trigonal ZrSn3S6Te2 (P3m1, #156) / rVV10 / energy of formation: -0.6 eV/atom
tetragonal Mg2IrPtCu4 (I4/mmm, #139) / HSEsol / lowest optical phonon at the zone centre (negative if imaginary): 68.92 cm⁻¹
tetragonal WMoPt2 (I4/mmm, #139) / rMS-RPBEl / density of states within about 0.2 eV of the Fermi level: 0.722 states/eV per atom / mean Fermi velocity: 3.950 10⁵ m/s
NbMoRuNi (P-1) / HSE06 / density of states within about 0.4 eV of the Fermi level: 0.592 states/eV per atom
TeO2 (Fdd2) / PET-OMAD-S (machine-learned potential) / volume: 15 Å³/atom; vs expt.: TeO2 (P41212): volume 14.70 Å³/atom (diffraction)
VZr2CN2 (Imm2) / PBEsol / bulk modulus: 259 GPa
cubic FeRuRhGe (F-43m, #216) / HSE12 / lowest optical phonon at the zone centre (negative if imaginary): 202.2 cm⁻¹
trigonal SrMgCu2Zn2 (P-3m1, #164) / HSE12s / density of states within about 0.2 eV of the Fermi level: 0.384 states/eV per atom